DFT results

HSE06@PBE run on GaSrSiH (#156) finished: calculated smallest direct gap = 1.706 eV
GLLB-SC run on Al3InP4 (#215) finished: calculated smallest direct gap = 2.961 eV
HSE06@PBE run on zinc-blende GaN (#216) finished: calculated smallest direct gap = 3.030 eV [experiment: band gap = 3.3 eV (zincblende, direct)]
HSE06@PBE run on zinc-blende ZnTe, +2% [111] uniaxial strain finished: calculated smallest direct gap = 2.074 eV [experiment: unstrained ZnTe (F-43m): band gap = 2.26 eV]
DFT-HSE06 run on CuAu-ordered AlGaN2 finished: calculated smallest direct gap = 4.183 eV
GW (G₀W₀@PBE) run on AlInO3 (#160) finished: calculated smallest direct gap = 4.225 eV
HSE06@PBE run on cubic Li2S, pressurized to 15 GPa finished: calculated smallest direct gap = 6.255 eV
GW (G₀W₀@PBE) run on zinc-blende BP (F-43m) finished: calculated smallest direct gap = 4.330 eV [experiment: BP (F-43m): smallest direct gap = 4.25 eV (film, photo- and electroreflectance)]
GW (G₀W₀@PBE) run on α-B finished: calculated smallest direct gap = 2.252 eV [experiment: B (amorphous): smallest direct gap = 1.38 eV (film, from spectral dependence of imaginary permittivity, optical constants)]
HSE06@PBE run on B2AsSb (#115), (001) biaxial strain, ε = +2.4% finished: calculated smallest direct gap = 1.094 eV
GW (G₀W₀@PBE) run on Mg2CaN2 (#164) finished: calculated smallest direct gap = 3.179 eV [experiment: band gap = 3.2 eV (trigonal P-3m1, powder, 300 K, diffuse reflectance)]
B3LYP run on rock-salt SrS (#225), +2.4% strain along the [111] axis, no transverse cell relaxation finished: calculated smallest direct gap = 4.790 eV [experiment: unstrained SrS (NaCl type, Fm-3m): smallest direct gap = 4.83 eV (single crystal, 2 K, direct gap at X point)]
PBE0 run on AlIn3N4 (#166) finished: calculated smallest direct gap = 2.575 eV
rev-vdW-DF2 run on AlGa2BN4 (#111), (001) biaxial strain, ε = +1.5% finished: calculated smallest direct gap = 2.797 eV
PBE0@PBE run on cubic BaF2 (#225) finished: calculated smallest direct gap = 9.848 eV [experiment: smallest direct gap = 11.0 eV (fluorite, single crystal, Γ15-Γ1 interband transition, above exciton peak, reflection spectra)]
HSE06@PBE run on KYS2 (R-3m), +1.5% biaxial strain in the (0001) plane, other dimensions held finished: calculated smallest direct gap = 4.186 eV
HSE06@PBE run on stishovite (SiO2) (#136), +2% strain along the [110] axis, no transverse cell relaxation finished: calculated smallest direct gap = 7.238 eV [experiment: unstrained SiO2 (P42/mnm): optical gap = 8.75 eV (single crystal, 290 K, optical absorption threshold)]
DFT-PBEsol run on RbI (#221), in the unit cell of CsI finished: calculated smallest direct gap = 3.379 eV [experiment: unstrained RbI (Fm-3m): band gap = 5.8 eV]
PBE0@PBE run on HgNa2O2 (#139) finished: calculated smallest direct gap = 3.965 eV
HSE06@PBE run on rhombohedral NaN3, +3% strain along the [0001] axis, no transverse cell relaxation finished: calculated smallest direct gap = 5.638 eV
LDA+U run on zinc-blende ZnS (F-43m), at 5 GPa finished: calculated smallest direct gap = 2.565 eV [experiment: ZnS (zincblende, F-43m) at ambient pressure: band gap = 3.8 eV (direct)]
WC run on SnGaCaH (#156) finished: calculated smallest direct gap = 0.903 eV
DFT (LDA) run on Al2PSb (#115), -1.2% [110] uniaxial strain finished: calculated smallest direct gap = 0.557 eV
DFT-HSE06 run on zinc-blende GaAs (#216) finished: calculated smallest direct gap = 1.420 eV [experiment: band gap = 1.4 eV (300 K)]
GW (G₀W₀@PBE) run on GaAlAs2 (P-4m2), on the lattice of GaAlP2 finished: calculated smallest direct gap = 1.817 eV
SCAN run on zinc-blende LiI finished: calculated smallest direct gap = 5.021 eV [experiment: LiI (Fm-3m): band gap = 6.0 eV]
DFT-HSE06 run on rock-salt SrTe finished: calculated smallest direct gap = 3.316 eV [experiment: smallest direct gap = 3.6 eV (optical spectroscopy)]
HSE06+D3(BJ) run on Au2S (#224), pressurized to 4 GPa finished: calculated smallest direct gap = 2.703 eV
DFT (LDA) run on Mg2Si (#225), ε_biax = -2.4% in the (001) plane, all other strains zero (remark: doubtful: the gap is so narrow that the bands may be crossed or inverted) finished: calculated smallest direct gap = 2.116 eV [experiment: unstrained Mg2Si (Fm-3m): smallest direct gap = 2.17 eV]
DFT (LDA) run on BN (P63/mmc) finished: calculated smallest direct gap = 5.120 eV [experiment: BN (hexagonal (h-BN), P63/mmc): smallest direct gap = 6.4 eV (film, 300 K, photocurrent spectroscopy)]
HSE06@PBE run on ZnO (#216), ε_biax = +1.5% in the (001) plane, all other strains zero finished: calculated smallest direct gap = 2.350 eV [experiment: unstrained ZnO (zinc blende, F-43m): band gap = 3.27 eV]
HSE06@PBE run on rock-salt CaS (#225) finished: calculated smallest direct gap = 4.412 eV [experiment: smallest direct gap = 5.3 eV]